formula; space group; theory; average volume per atom [Å3/atom]; measured
Y5Mg3H8 (yttrium magnesium hydride); P4/mmm; r2SCAN; 15.2; -
Li3N (lithium nitride); P6/mmm; HSE06; 10.7; volume = 11.36 Å³/atom (diffraction)
Nb2O5; C2/m; r2SCAN; 13.4; volume = 14.64 Å³/atom (diffraction)
Hg2SnSe4 (mercury tin selenide); P-42m; r2SCAN+rVV10; 28.7; Hg2SnSe4 (I-4): volume = 27.55 Å³/atom (diffraction)
Ag2F9 (silver fluoride); P321; PBE; 16.4; -
intermetallic Gd3ZnGa2Al3; P-62m; r2SCAN; 21.0; -
CaV2O6 (calcium vanadium oxide); C2/m; r2SCAN+rVV10; 13.4; -
zabuyelite (Li2CO3); C2/c; HSE06; 9.8; volume = 9.74 Å³/atom (diffraction)
CaNiN (calcium nickel nitride); P42/mmc; PBE; 14.9; volume = 14.98 Å³/atom (diffraction)
PdSn; P63/mmc; r2SCAN; 20.1; PdSn (Pnma): volume = 18.74 Å³/atom (diffraction)
TlPd2MoF6 (thallium palladium molybdenum fluoride); Fm-3m; r2SCAN+U; 15.7; -
Rb3AgSe2; R-3c; r2SCAN; 39.7; -